First-principles data

Within PET-OMat-S (machine-learned potential), TiV$_3$C$_2$As$_2$ in Cm is found to have a mean atomic volume of 12.3 A^3/atom. Measurements on WB2 (P6/mmm) find a volume of 8.03 Å³/atom (diffraction). AlB2-type tungsten diboride in P6/mmm was studied in MS-PBEl, where its mean atomic volume equals 8.8 A^3/atom. Within SOGGA, MAB phase Mo$_2$AlB$_2$ is found to have a mean atomic volume of 10.9 A^3/atom. In2ZrI6 in R-3 was studied in r2SCAN+rVV10, where its mean atomic volume equals 39.9 A^3/atom. strontium thiogallate in I422 was studied in PET-OMat-S (machine-learned potential), where its mean atomic volume equals 24.3 A^3/atom. Within HSE06 hybrid DFT, Hf$_2$SiGeO$_8$ in I$\bar{4}$m2 is found to have a mean atomic volume of 11.1 A^3/atom. TiTaWRu in P4mm was studied in DFT (PBEsol), where its mean atomic volume equals 15.4 A^3/atom. As measured, TiGe2 (Fddd) has a volume of 15.97 Å³/atom (diffraction). Within DFT (PBEsol), C54 titanium digermanide is found to have a mean atomic volume of 15.5 A^3/atom.